Calculated properties

Q: What does LDA give for MoS2Te2W [P-6m2] (at 2 GPa) (remark: without LO-TO splitting)?
A: The maximum zone-center phonon frequency (no LO-TO splitting) is 409 cm-1.

Q: What does LDA give for BiCl4Cu [C2/m] (remark: doubtful: it relaxed to a cell whose proportions differ from the given one's by over 8%; without LO-TO splitting)?
A: The maximum zone-center phonon frequency (no LO-TO splitting) is 251 cm-1.

Task: estimate the PBE result for cubic Ag2O [Pn-3m] (+1.6% uniaxial strain along [110], other dimensions held) (remark: without LO-TO splitting).
Answer: maximum zone-center phonon frequency (no LO-TO splitting) 503 cm-1
As measured, unstrained Ag2O (Pn-3m) has a highest zone-centre phonon of 540 cm⁻¹ (powder, 300 K, far-infrared absorption).

Q: What does PBEsol give for macedonite (PTO) (remark: without LO-TO splitting)?
A: The maximum zone-center phonon frequency (no LO-TO splitting) is 653 cm-1.
Measurements on it find a highest zone-centre phonon of 794 cm⁻¹ (tetragonal, single crystal, A1(LO3) mode, Raman).

Task: estimate the PBEsol result for titania (TiO2) [P3_221] (-1.2% biaxial strain in the (11-20) plane) (remark: without LO-TO splitting).
Answer: maximum zone-center phonon frequency (no LO-TO splitting) 968 cm-1
Experimentally, unstrained TiO2 (rutile, P42/mnm) has a highest zone-centre phonon of 826 cm⁻¹ (B2g, highest Raman-active mode).

Task: estimate the MACE-MPA-0 (machine-learned potential) result for Ga2Ge2O7 [Fd-3m] (remark: without LO-TO splitting).
Answer: maximum zone-center phonon frequency (no LO-TO splitting) 814 cm-1

Q: What does CHGNet 0.3.0 (machine-learned potential) give for CoLa2O6Ti [P4/mmm] (remark: without LO-TO splitting)?
A: The maximum zone-center phonon frequency (no LO-TO splitting) is 610 cm-1.

Q: What does PBE give for PbSSnTe [Pmmn] (-1.2% uniaxial strain along [001]) (remark: without LO-TO splitting)?
A: The maximum zone-center phonon frequency (no LO-TO splitting) is 161 cm-1.

Q: What does PBE+D3(BJ) give for Mo3Se8W [P-6m2] (-0.5% uniaxial strain along [1-100]) (remark: without LO-TO splitting)?
A: The maximum zone-center phonon frequency (no LO-TO splitting) is 350 cm-1.

Q: What does r2SCAN give for zinc-blende GaN [F-43m] (+1% biaxial strain in the (001) plane) (remark: without LO-TO splitting)?
A: The maximum zone-center phonon frequency (no LO-TO splitting) is 541 cm-1.
As measured, unstrained GaN (F-43m) has a highest zone-centre phonon of 552 cm⁻¹.

Task: estimate the PBEsol result for HgSe2Zn [P3m1] (+2% uniaxial strain along [0001]) (remark: without LO-TO splitting).
Answer: maximum zone-center phonon frequency (no LO-TO splitting) 199 cm-1

Q: What does r²SCAN+D4 give for Bi2Br2OS [P-4m2] (remark: without LO-TO splitting)?
A: The maximum zone-center phonon frequency (no LO-TO splitting) is 359 cm-1.

Q: What does PET-OMat-S (machine-learned potential) give for CoFe5Ni4 [C2/m] (remark: without LO-TO splitting)?
A: The maximum zone-center phonon frequency (no LO-TO splitting) is 283 cm-1.

Q: What does PET-OMat-S (machine-learned potential) give for Fe2CoPd3Ni2 [Amm2] (remark: without LO-TO splitting)?
A: The maximum zone-center phonon frequency (no LO-TO splitting) is 244 cm-1.

Task: estimate the PET-OMat-S (machine-learned potential) result for PdSiV [P-62m] (remark: not the ground state; without LO-TO splitting).
Answer: maximum zone-center phonon frequency (no LO-TO splitting) 380 cm-1

Q: What does Vashishta (force field) give for 3C-silicon carbide [F-43m] (+3% uniaxial strain along [110], other dimensions held) (remark: without LO-TO splitting)?
A: The maximum zone-center phonon frequency (no LO-TO splitting) is 854 cm-1.
When unstrained SiC (3C (zinc blende), F-43m) is measured, the highest zone-centre phonon is 797.5 cm⁻¹ (292 K, FTIR reflectance).

Task: estimate the SevenNet-0 (machine-learned potential) result for HfO6Pb2Zr [R3m] (remark: without LO-TO splitting).
Answer: maximum zone-center phonon frequency (no LO-TO splitting) 768 cm-1

Task: estimate the PBEsol result for O5SSn2 [C2/m] (remark: without LO-TO splitting).
Answer: maximum zone-center phonon frequency (no LO-TO splitting) 1036 cm-1

Q: What does GFN1-xTB (tight binding) give for a sheet of TiSe2 (remark: without LO-TO splitting)?
A: The maximum zone-center phonon frequency (no LO-TO splitting) is 243 cm-1.

Task: estimate the EAM (force field) result for CoNi2Cu4 [Imm2] (remark: without LO-TO splitting).
Answer: maximum zone-center phonon frequency (no LO-TO splitting) 294 cm-1

Q: What does PBEsol give for Li3Ag [Fm-3m] (+0.8% biaxial strain in the (001) plane) (remark: without LO-TO splitting)?
A: The maximum zone-center phonon frequency (no LO-TO splitting) is 366 cm-1.

Q: What does MACE-MPA-0 (machine-learned potential) give for Ni4PtSi5 [P4/mmm] (remark: without LO-TO splitting)?
A: The maximum zone-center phonon frequency (no LO-TO splitting) is 306 cm-1.

Task: estimate the SevenNet-l3i5 (machine-learned potential) result for AlBN2 [R3m] (+2% biaxial strain in the (0001) plane) (remark: without LO-TO splitting).
Answer: maximum zone-center phonon frequency (no LO-TO splitting) 982 cm-1

Q: What does Tersoff (force field) give for CSi3 [P-4m2] (+3.6% biaxial strain in the (001) plane) (remark: without LO-TO splitting)?
A: The maximum zone-center phonon frequency (no LO-TO splitting) is 815 cm-1.